First-principles data

vacancy-ordered double perovskite cesium hexachlorotellurate(IV) (Fm-3m, #225)
functional: GGA-PBEsol
lattice parameter a: 10.43 Å
ρ: 3.544 g/cm³
mean distance to the closest neighbouring atom: 2.806 Å
lab value: a = 10.45 Å (J1_1 (K2PtCl6 type)), density = 3.51 g/cm³ (cubic)

antifluorite Mg2Ge (Fm-3m)
functional: GGA-PBEsol
average volume per atom: 21.4 Å3/atom

Ti2Mo3 (R-3m)
functional: GGA-PBEsol
E_form: -0.16 eV/atom

L12 zirconium trialuminide (Pm-3m, #221)
functional: PW91
remark: doubtful
Fermi-surface average of vF: 7.010 10⁵ m/s

wurtzite magnesium selenide (P63mc, #186)
functional: revTPSS
total energy with respect to the NaCl-type structure: 47.20 meV per atom

WSiC2 (P3m1)
functional: GGA-PBEsol
E_form: 0.29 eV/atom

tetragonal TiCoIr2 (P4mm, #99)
functional: r²SCAN
density of states N(E) averaged over approximately EF ± 0.2 eV: 0.885 states/eV per atom
Fermi-surface average of vF: 2.783 10⁵ m/s
direction-averaged Drude plasma frequency: 4.333 eV
basal-plane Drude plasma energy ħω_p: 4.785 eV
c-axis Drude plasma frequency: 3.246 eV
ρ × λ (directional average): 9.812 10⁻¹⁶ Ω m²

NaYS2 (R-3m), at 1 GPa
functional: PET-OMAD-S (machine-learned potential)
remark: without LO-TO splitting
highest optical phonon frequency at Γ: 289 1/cm
lab value: NaYS2 (R-3m) at ambient pressure: highest zone-centre phonon = 279 cm⁻¹ (powder, Raman)

trigonal CaZn2P2 (P-3m1, #164), -3% strain applied along the [0001] axis
functional: RPBE+D3
mh* (harmonic average over directions): 0.258 m₀
energy difference ΔE with respect to the unstrained lattice: 5.722 meV per atom
σ (uniaxial, tension positive): -3.095 GPa

tetragonal MgZn2SSe2 (I-4m2, #119)
functional: GGA-PBEsol
B0: 63 GPa

rhombohedral CaCdC2O6 (R-3, #148)
functional: HSE06@PBE
computed Eg (direct): 6.353 eV

delta-AuSn (P63/mmc, #194), +1.6% (11-20) biaxial strain
functional: PW91
average volume per atom: 24.2 Å3/atom
lab value: unstrained AuSn (P63/mmc): volume = 22.35 Å³/atom (diffraction)

HfPd2 (I4/mmm)
functional: LDA
average volume per atom: 15.9 Å3/atom

PtTe (P63/mmc), on the lattice of ZrTe
functional: GGA-PBEsol
computed band gap: 0.00 eV
lab value: unstrained PtTe (orthorhombic): band gap = 0 eV (a metal, no gap)

tetragonal AlBAs2 (P-4m2, #115), ε_biax = +2% in the (001) plane, all other strains zero
functional: PBEsol+SOC
mh* (harmonic average over directions): 0.199 m₀

ZnAl2O4 spinel (Fd-3m)
functional: HSE06@PBE
computed Eg (direct): 5.953 eV